When SrIn2O4 (Pnma) is measured, the static permittivity is 12.3 (polycrystal, 96.5% dense, microwave dielectric measurement).
Q: What does r2SCANh give for strontium indate in Pnma?
A: The static k value is 12.9.